Simulation summary

1. Cd<sub>4</sub>HgO<sub>5</sub> (#12), +3.6% biaxial strain in the (001) plane: PBEsol calculated E<sub>g</sub> 0.0 eV
2. ScWB2 (Amm2), on the lattice of TiWB2: PBEsol calculated E<sub>g</sub> 0.0 eV
3. cubic BaTiO3 (Pm-3m), at 12 GPa: B3LYP calculated E<sub>g</sub> 3.7 eV [experimental value: BaTiO3 (Pm-3m) at ambient pressure: band gap = 3.41 eV (thermal gap from high-temperature equilibrium conductivity (above 600 C), conductivity minimum vs PO2)]
4. RuAl<sub>2</sub> (#139), -0.75% biaxial strain in the (100) plane: SCAN calculated E<sub>g</sub> 0.0 eV [experimental value: unstrained RuAl2 (Fddd): band gap = 0.3 eV (polycrystal, 95% dense, Arrhenius fit of resistivity above 500 K)]
5. Ti<sub>5</sub>Ru<sub>6</sub> (#71), +2% biaxial strain in the (100) plane, other dimensions held: v2-sregTM calculated E<sub>g</sub> 0.0 eV
6. Ga<sub>2</sub>Al<sub>3</sub>BAs<sub>6</sub> (#8), +2.4% biaxial strain in the (010) plane: HSE06 calculated E<sub>g</sub> 1.2 eV
7. SnSeO5 (C2/c), at 6 GPa: HSE06 calculated E<sub>g</sub> 3.9 eV
8. Sb<sub>2</sub>TeO<sub>6</sub> (#64): revM11 calculated E<sub>g</sub> 7.2 eV